* hexagonal Mg$_3$BN$_3$: r2SCAN, averaged at 300 K, over all directions average hole effective mass 3.24 m_e
* ilmenite-type ZnSnO$_3$: r2SCAN, averaged at 300 K, over all directions average hole effective mass 3.44 m_e
* zinc-blende AlP: r2SCAN+rVV10, averaged at 300 K average hole effective mass 0.59 m_e
* CdZn$_2$O$_3$ in Cc: r2SCAN+rVV10, averaged at 300 K average hole effective mass 1.68 m_e
* NaAsS$_2$ in P2$_1$/c: r2SCAN, averaged at 300 K, over all directions average hole effective mass 1.56 m_e
* Sr2Ga2O5 in Ima2: r2SCAN+rVV10, averaged at 300 K average hole effective mass 1.31 m_e
* K$_2$MgZnF$_6$ in Fm-3m: r2SCAN+rVV10, averaged at 300 K average hole effective mass 9.10 m_e
* Mg$_5$SeS$_4$ in R-3m: r2SCAN, averaged at 300 K, over all directions average hole effective mass 1.12 m_e
* α-Bi$_2$O$_3$ in P2$_1$/c: r2SCAN, averaged at 300 K, over all directions average hole effective mass 1.35 m_e
* CdBe2Te3 in Fdd2: r2SCAN+rVV10, averaged at 300 K average hole effective mass 0.51 m_e
* Cu$_3$PS$_4$ in Pmn2$_1$: r2SCAN, averaged at 300 K, over all directions average hole effective mass 1.05 m_e
* wolframite InNbO$_4$: r2SCAN+rVV10, averaged at 300 K average hole effective mass 2.57 m_e
* 2H delafossite CuAlO$_2$: r2SCAN, averaged at 300 K, over all directions average hole effective mass 3.41 m_e [experiment: CuAlO2 (delafossite 3R, R-3m): hole mass = 0.6 m_e (single crystal, in the basal plane, 300 K, ARPES)]
* cubic SrZrO$_3$: r2SCAN+rVV10, averaged at 300 K average hole effective mass 1.93 m_e
* Mg$_3$MoO$_6$ in R-3: r2SCAN+rVV10, without spin-orbit coupling, averaged at 300 K, over all directions average hole effective mass 6.52 m_e
* RbCd(NO$_3$)Cl$_2$ in P6$_3$/mmc: r2SCAN+rVV10, averaged at 300 K average hole effective mass 9.48 m_e
* Li$_4$Hf$_3$S$_8$ in R-3m: r2SCAN+rVV10, without spin-orbit coupling, averaged at 300 K, over all directions average hole effective mass 1.05 m_e
* wurtz-stannite Li$_2$CdSnS$_4$: r2SCAN+rVV10, averaged at 300 K average hole effective mass 1.69 m_e
* wurtzite-derived Zn$_2$PN$_3$: r2SCAN, without spin-orbit coupling, averaged at 300 K, over all directions average hole effective mass 0.90 m_e
* Zn$_2$BeO$_3$ in Imm2: r2SCAN+rVV10, averaged at 300 K average hole effective mass 1.30 m_e
* Cs$_4$TlBr$_6$ in P4/mnc: r2SCAN+rVV10, without spin-orbit coupling, averaged at 300 K, over all directions average hole effective mass 1.37 m_e
* hexagonal SrNiO$_3$: r2SCAN+U+rVV10, without spin-orbit coupling, averaged at 300 K, over all directions average hole effective mass 1.92 m_e
* stannite-type Cu$_2$CdSnTe$_4$: r2SCAN+rVV10, without spin-orbit coupling, averaged at 300 K, over all directions average hole effective mass 0.54 m_e
* Sr$_2$FeSbO$_6$ in C2/m: r2SCAN+rVV10, without spin-orbit coupling, averaged at 300 K, over all directions average hole effective mass 0.84 m_e